Simulation summary

We ran DFT-PBEsol on CdZnO2 (Cm) and found that its V/N is 13.8 Å^3/atom.
We ran DFT-PBEsol on ScInS2Se (P2/m) and found that its calculated VBM–CBM gap is 0.00 eV.
We ran DFT-PBE on β-quartz GeO2 and found that its V/N is 16.9 Å^3/atom. As measured, GeO2 (P42/mnm) has a volume of 9.21 Å³/atom (diffraction).
When ErSi2 (P6/mmm) (uniaxially strained by +2% along [0001]) is calculated with r2SCAN+D4 (remark: doubtful), the DOS within ~0.2 eV of E_F is 1.061 states/eV per atom and the mean carrier speed at the Fermi energy is 2.007 10⁵ m/s.
We ran DFT-PBEsol on ZrO2 (P42/nmc) (applied [110]–[001] shear of +3.38%) and found that its electron effective mass m* is 0.77 m0.
When Zr3Mn3Bi2 (R32) (ferromagnetic) is calculated with DFT-PBE, the V/N is 19.9 Å^3/atom.
We ran DFT-PBE on CdMn2SnO6 (R3) and found that its largest on-site spin moment is 3.925 μB.
We ran DFT-PBEsol on wurtzite CdO and found that its G_Hill is 16.25 GPa, its polycrystalline Young's modulus (Hill) is 46.30 GPa, its C11 is 136.7 GPa, its C12 is 104.9 GPa, its C13 is 90.58 GPa and its C33 is 103.6 GPa.
When BiPd (R-3m) is calculated with DFT-PBE, the formation enthalpy is -0.14 eV/atom.
When TbNi4Si (Cmmm) (-1% biaxial strain in the (001) plane) is calculated with PET-OMat-S (machine-learned potential), the V/N is 13.4 Å^3/atom.
We ran HSE06@PBE on zinc-blende BP (F-43m) (+3% uniaxial strain along [111]) and found that its calculated VBM–CBM gap is 1.91 eV. Experimentally, unstrained BP (F-43m) has a band gap of 2.0 eV (300 K).
When Al3PAs2 (Imm2) is calculated with PET-OMAD-S (machine-learned potential), the V/N is 22.0 Å^3/atom.
When BiSb3Te6 (Pm) (-3% uniaxial strain along [010]) is calculated with PBE+D3(BJ), the strain energy is 4.636 meV atom⁻¹ and the uniaxial stress (+ tensile, − compressive) is -1.587 GPa.
When W4Se7Te (Cm) (biaxially strained by +2.4% in the (100) plane) is calculated with GFN1-xTB (tight binding), the calculated direct band gap is 1.513 eV.
When a sheet of TiNI (+4% uniaxial strain along a shortest lattice vector) is calculated with DFT-PBEsol, the strain energy is 13.90 meV atom⁻¹ and the in-plane uniaxial stress (+ tensile, − compressive) is 4.635 N/m.
When CdAl (Pm-3m) is calculated with DFT (LDA), the V/N is 19.4 Å^3/atom.
We ran HSE06@PBE on GeSi4C7 (P-6) and found that its calculated VBM–CBM gap is 0.79 eV.
When PbZrO3 (Pm-3m) (fixed PbTiO3 cell) is calculated with DFT-PBE, the electron effective mass m* is 0.25 m0.
When Rb3Bi2 (C2/c) (on the lattice of Cs3Bi2) is calculated with DFT-PBE, the DOS within ~0.2 eV of E_F is 1.061 states/eV per atom.
We ran DFT-PBEsol on LiFe6Ge3Si (R3m) (uniaxially strained by -2.4% along [0001]) and found that its calculated VBM–CBM gap is 0.00 eV.
When L12 Pd3Mn is calculated with DFT-PBE, the calculated density is 10.30 g/cm3, the mean distance to the closest neighbouring atom is 2.773 Å, the cell parameter a is 3.921 Å and the mean distance between the manganese site and the 12 closest atoms is 2.773 Å.
We ran rev-vdW-DF2 on Sb2S3 (R-3m) and found that its C33 is 45.24 GPa and its C44 is 27.51 GPa.
When Ti3GeO8 (Pm) (-2% uniaxial strain along [010]) is calculated with DFT-PBEsol (remark: doubtful), the hole effective mass (harmonic mean over directions) is 3.471 m0.
When luzonite AlGa3As4 (P-43m) is calculated with DFT-PBE, the V/N is 23.7 Å^3/atom.